crystal	space group	case	expt.	functional	calculated electronic band gap [eV]
Fr5CuO2Se	P4/mmm	at the lattice parameters of Fr5CuO2Po	-	HSE06 hybrid DFT	1.43
NaAg2GaCl6	R3	on the lattice of NaAg2InCl6	-	GW (G0W0@r²SCAN)	4.21
RuO4	C2/c	at a pressure of 3 GPa	-	DD-PBE0	4.78
pyrite-type MgO2	-	uniaxially strained by +3% along [001]	MgO2 (Pa-3): optical gap = 4.41 eV (nanostructure, UV-Vis absorption)	DD-r²SCANH	8.83